According to r2SCAN, the Sc-Ag-Cu-Mg compound ScAgCuMg [F-43m] has a near-Fermi-level density of states (DOS, window half-width ≈ 0.2 eV) of 0.612 states/eV per atom and a Fermi velocity averaged over the Fermi surface of 5.615 10⁵ m/s.
In the lab, Bi2Te3 (R-3m) shows a smallest direct gap of 0.18 eV. According to r2SCAN, the bismuth telluride Bi2Te3 [R-3c] has a calculated minimum direct band gap of 0.866 eV.
At the HSE06 level, the zirconium titanium indium boride ZrTi2InB [P4/mmm] shows a formation energy from the elements of -0.48 eV/atom.
At the r2SCAN level, Sb2Ga2S5Se [C2] shows a frequency of the lowest Γ-point optical mode (negative values denote imaginary frequencies) of 31.32 cm^-1.
According to PBEsol, the Sr-Zn-Tl compound Sr4ZnTl [P4/mmm] has a bulk modulus of 20 GPa.
According to HSE06, the Mn-Co-Ga compound MnCo3Ga4 [P4/mmm] has a near-Fermi-level density of states (DOS, window half-width ≈ 0.2 eV) of 0.295 states/eV per atom, a spin polarization near E_F of -27.47 % and a highest spin moment of any atom of 4.262 μ_B.
According to BEEF-vdW, Co2NiSi3P6 [C2] (pressurized to 8 GPa) has a calculated bandgap energy of 0.00 eV.
Measurements on unstrained CrSi2 (P6222) find a thermal conductivity of 10.6 W/(m K) (293 K), a thermal conductivity of 10.5 W/(m K) (single crystal, in the basal plane, 300 K, less the electrons' part) and a thermal conductivity of 14.5 W/(m K) (single crystal, along c, 300 K, less the electrons' part). At the r2SCAN level, hexagonal CrSi2 (-1.5% (0001) biaxial strain) shows a frequency of the lowest Γ-point optical mode (negative values denote imaginary frequencies) of 212.4 cm^-1, an average lattice thermal conductivity at 300 K of 33.90 W/(m·K), a lattice thermal conductivity perpendicular to the c axis at 300 K of 32.67 W/(m·K), a κ_L,c(300 K) of 36.34 W/(m·K) and a directionally averaged lattice thermal conductivity at 300 K without isotope scattering of 36.65 W/(m·K).
According to PET-OMat-S (machine-learned potential), the copper cadmium oxide Cu2CdO4 [I4_1/amd] has a V/N of 13.1 Å3/atom.
According to MACE-MPA-0 (machine-learned potential), Ba2Sr2CuPdO4Se2 [I-4m2] has a Debye temperature from elastic constants of 258.9 K.
According to DD-RSH-CAM, Na2LaTlI6 [R3] has a calculated minimum direct band gap of 4.934 eV.
According to HSE06, the rubidium lithium bismuth antimonide Rb4Li2BiSb [Amm2] (+3% strain along [001], no Poisson relaxation) has a frequency of the lowest Γ-point optical mode (negative values denote imaginary frequencies) of 40.23 cm^-1.
At the BEEF-vdW level, Co2IrZn [P4/mmm] shows a near-Fermi-level density of states (DOS, window half-width ≈ 0.2 eV) of 1.544 states/eV per atom, a Fermi velocity averaged over the Fermi surface of 2.142 10⁵ m/s, a spin polarization near E_F of -71.67 % and a highest spin moment of any atom of 1.791 μ_B.
At the r2SCAN level, the La-Rh-Ag compound La2Rh2Ag [P2/m] (+2.4% (001) biaxial strain) (remark: without LO-TO splitting) shows an ω_max(Γ) of 167 cm^-1.
According to SCAN, the beryllium magnesium tin antimonide BeMgSn2Sb4 [I-42m] has a V/N of 31.1 Å3/atom.
According to PET-OMAD-S (machine-learned potential), the magnesium selenide MgSe [R3m] (remark: without LO-TO splitting) has an ω_max(Γ) of 297 cm^-1.
According to LAK, SnPb3Ge2Si2 [C2] (remark: doubtful: it includes the strain energy of another functional's geometry) has an energy relative to the composition-weighted average of Sn2GeSi and Pb2GeSi in their I212121 forms of 0.080 meV per atom.
At the HSE06 level, V3Cu [Cmmm] (at 10 GPa) shows a calculated bandgap energy of 0.00 eV.
At the PBEsol level, the strontium lead chloride SrPbCl4 [R-3m] (m/n superlattice, m = 2, n = 2) shows an average lattice thermal conductivity at 300 K of 0.914 W/(m·K), a lattice thermal conductivity perpendicular to the c axis at 300 K of 0.961 W/(m·K), a κ_L,c(300 K) of 0.820 W/(m·K) and a directionally averaged lattice thermal conductivity at 300 K without isotope scattering of 0.916 W/(m·K).
At the r2SCAN level, InAl3BN5 [R3m] shows a formation energy from the elements of -0.92 eV/atom.
According to PBEsol, 2H-SiC (-1.5% (11-20) biaxial strain) has a strain energy E_s of 8.888 meV per atom and an avg. in-plane stress (+ = tension) of -8.575 GPa.
At the r2SCAN+rVV10 level, CuAuCdSiTe4 [I-4] shows a formation energy from the elements of -0.16 eV/atom.
At the r2SCAN level, the Nb-Pd compound Nb3Pd2 [I4/mmm] (-1.5% (001) biaxial strain) shows a near-Fermi-level density of states (DOS, window half-width ≈ 0.2 eV) of 0.687 states/eV per atom, a strain energy E_s of 8.754 meV per atom and an avg. in-plane stress (+ = tension) of -5.973 GPa.
At the r2SCAN+D3(BJ) level, InGa5Se5S [Cm] (pressurized to 2 GPa) shows a frequency of the lowest Γ-point optical mode (negative values denote imaginary frequencies) of 55.70 cm^-1.
At the PBEsol level, the zirconium iron germanide Zr2FeGe [P2_1/m] shows a near-Fermi-level density of states (DOS, window half-width ≈ 0.2 eV) of 0.735 states/eV per atom, a Hill-averaged shear modulus G_H of 53.06 GPa, an aggregate Young's modulus Y (VRH) of 141.7 GPa, a Voigt-Reuss-Hill Poisson ratio ν_VRH of 0.336, a longitudinal wave velocity of the polycrystalline aggregate of 5.365 km s⁻¹ and a transverse elastic wave velocity in the polycrystal of 2.669 km s⁻¹.
According to r2SCAN+SOC, the Ba-Au-Pb compound BaAuPb3 [I4mm] has a calculated bandgap energy of 0.00 eV.
According to r2SCAN+SOC, the Sc-Zr-Pd-Pt compound Sc2ZrPdPt2 [C2/c] ((001) plane strained biaxially by +2%, remaining dimensions unchanged) has a near-Fermi-level density of states (DOS, window half-width ≈ 0.4 eV) of 0.483 states/eV per atom.
At the LDA level, the zirconium titanium selenide ZrTi2Se6 [P-3m1] (-3.6% uniaxial strain parallel to [1-100]) shows a V/N of 20.8 Å3/atom.
At the PBEsol level, TaNiAs [P-62m] (remark: without LO-TO splitting) shows an ω_max(Γ) of 282 cm^-1.
At the LDA level, the Zr-Pt-Pd-Mg compound ZrPtPdMg [F-43m] shows a formation energy from the elements of -0.86 eV/atom.
According to LDA, Na4OBrI [I4mm] has a V/N of 21.6 Å3/atom.
According to BEEF-vdW, Sc3AsS2 [C2/m] has a V/N of 18.9 Å3/atom.